Computed values

When Ga<sub>2</sub>AlN<sub>3</sub> in P3m1 (under 3 GPa pressure) is calculated with GLLB-SC, the theoretical bandgap is 4.0 eV. When Ga2AlN3 (alloy, P63mc) is measured, the band gap is 4.09 eV (film, photoluminescence peak).
We ran PBEsol on Sn<sub>5</sub>C<sub>3</sub> in R3m (under 2 GPa pressure) and found that its theoretical bandgap is 0.0 eV.
We ran r2SCAN on Re<sub>3</sub>Ga in Cmcm and found that its theoretical bandgap is 0.0 eV.
When HfTlAlAs<sub>2</sub> in P-4m2 is calculated with revPBE, the theoretical bandgap is 0.0 eV.
When Fe3Co4PtNi4 in Pmm2 is calculated with vdW-DF-C09, the theoretical bandgap is 0.0 eV.
We ran GW (G0W0 from PBE) on ScBN<sub>2</sub> in P3m1 and found that its theoretical bandgap is 2.9 eV.
When YPb<sub>2</sub>TaO<sub>6</sub> in P4/mmm (under 4 GPa pressure) is calculated with PBE, the theoretical bandgap is 1.6 eV.
When Na<sub>2</sub>O in Pn-3m (using the Ag<sub>2</sub>O cell parameters) is calculated with r2SCAN, the theoretical bandgap is 1.2 eV.
When rock-salt LaAs in Fm-3m is calculated with HSEsol, the theoretical bandgap is 0.0 eV.
We ran PBE on Pb<sub>2</sub>HfZrO<sub>6</sub> in P4/mmm (under 16 GPa pressure) and found that its theoretical bandgap is 2.4 eV.
We ran LDA on Ga3Al3N4As2 in Pmm2 (+2% uniaxial strain along [010]) and found that its theoretical bandgap is 0.0 eV.
When BiNbSe<sub>4</sub> in P-6m2 is calculated with PBEsol, the theoretical bandgap is 0.0 eV.
We ran HSE06@PBE on Ba2YInSe5 in Cmc21 (+0.5% biaxial strain in the (001) plane) and found that its theoretical bandgap is 2.0 eV. Measurements on unstrained Ba2YInSe5 (Cmc21) find a band gap of 2.31 eV (powder, diffuse reflectance).
When La<sub>4</sub>LuSc<sub>3</sub>O<sub>12</sub> in P-1 (ε = +2% along [001], all other strain components zero) is calculated with HSE06, the theoretical bandgap is 5.9 eV.
We ran PBE+D3 on Ge<sub>3</sub>SiO<sub>8</sub> in R-3 (uniaxial [1-100] strain of -1.6%) and found that its theoretical bandgap is 1.5 eV.
When Hf<sub>2</sub>SnGeO<sub>8</sub> in P2/m is calculated with GW (G0W0 from PBEsol), the theoretical bandgap is 3.7 eV.
We ran TPSS on ScInAl<sub>2</sub>As<sub>4</sub> in P4/mmm and found that its theoretical bandgap is 0.0 eV.
When In<sub>4</sub>GaAl<sub>2</sub>As<sub>7</sub> in R3m is calculated with LDA, the theoretical bandgap is 0.0 eV.
We ran HSE06@PBE on ZnPtF6 in R-3 (+1% uniaxial strain along [11-20], other dimensions held) and found that its theoretical bandgap is 4.3 eV.
We ran HSE06 on Ba<sub>2</sub>LaNbO<sub>6</sub> in C2/m and found that its theoretical bandgap is 4.6 eV.
When HfSe2 in P21/c (+2% biaxial strain in the (100) plane) is calculated with r2SCAN, the theoretical bandgap is 0.8 eV. In the lab, unstrained HfSe2 (1T octahedral layered, P-3m1) shows a band gap of 1.13 eV.
When HfGeO4 in Cmmm (-2.4% biaxial strain in the (010) plane, other dimensions held) is calculated with LDA, the theoretical bandgap is 1.8 eV.
We ran GW (G0W0 from PBE) on cubic perovskite KMgF3 in Pm-3m (-0.5% biaxial strain in the (110) plane) and found that its theoretical bandgap is 11.1 eV.
When Sn<sub>2</sub>Si<sub>3</sub>C<sub>4</sub>Ge in Cm ((001)-plane biaxial strain: +3%) is calculated with LDA, the theoretical bandgap is 0.0 eV.
When Ga2AlAs3 in I-4m2 (+3% uniaxial strain along [110]) is calculated with TPSS, the theoretical bandgap is 0.7 eV.
We ran RPBE on BaPtSi<sub>3</sub> in I4mm (uniaxial [001] strain of -1.5%) and found that its theoretical bandgap is 0.0 eV. In the lab, unstrained BaPtSi3 (I4mm) shows a band gap of 0 eV (a metal, no gap).
We ran HSE06 on Hg3S2Te in C2 (+3.6% biaxial strain in the (100) plane, other dimensions held) and found that its theoretical bandgap is 1.4 eV.
When InAlPAs in Pmm2 (+3% shear strain between [100] and [001]) is calculated with PBE0, the theoretical bandgap is 2.4 eV.
When a nanosheet of WSSe (+1.5% uniaxial strain along the shortest lattice vector) is calculated with HSE06, the theoretical bandgap is 2.2 eV.
When wurtzite AlSb in P6<sub>3</sub>mc is calculated with WC, the theoretical bandgap is 1.0 eV. When AlSb (zincblende, F-43m) is measured, the band gap is 1.63 eV.
We ran PBE on Ta<sub>3</sub>Nb<sub>4</sub>N<sub>7</sub> in I4/mmm (I4/mmm-type order, 19% pairs of dissimilar atoms) and found that its theoretical bandgap is 0.0 eV.
We ran GW (G0W0 from PBE) on NaI in Fm-3m (+1% biaxial strain in the (111) plane) and found that its theoretical bandgap is 5.6 eV. When unstrained NaI (Fm-3m) is measured, the band gap is 5.8 eV.